{"formula": "Cr2N5Nb2Zr", "sg": "#44", "xc": "PET-OMat-S (machine-learned potential)", "remark": "not the ground state", "ΔHf [eV atom⁻¹]": -0.90}
{"formula": "filled skutterudite Fe4LaP12", "case": "+0.5% biaxial strain parallel to (001)", "xc": "MACE-MPA-0 (machine-learned potential)", "strain energy [meV atom⁻¹]": 0.866, "average in-plane stress (tensile positive) [GPa]": 1.942}
{"formula": "defect chalcopyrite CdIn2Te4", "sg": "I-4", "case": "+0.8% uniaxial strain along [001]", "xc": "HSE06", "calculated lowest direct bandgap [eV]": 1.545, "measured": "unstrained CdIn2Te4 (I-4): smallest direct gap 1.25 eV"}
{"formula": "Hf2O8SiZr", "sg": "#25", "xc": "MACE-MPA-0 (machine-learned potential)", "cell volume per atom [Å³/atom]": 11.0}
{"formula": "Al12As8PSb3", "sg": "#8", "xc": "PBE", "calculated lowest direct bandgap [eV]": 1.340}
{"formula": "FeIr3", "sg": "Pm-3m", "xc": "PBEsol", "remark": "not the ground state", "cell volume per atom [Å³/atom]": 13.4}
{"formula": "BeLiN", "sg": "#14", "xc": "PET-MAD-S 1.6 (machine-learned potential)", "cell volume per atom [Å³/atom]": 8.4, "measured": "volume 8.58 Å³/atom (diffraction)"}
{"formula": "SSeTe2Zn4", "sg": "#156", "xc": "HSE06@PBE", "calculated lowest direct bandgap [eV]": 1.146}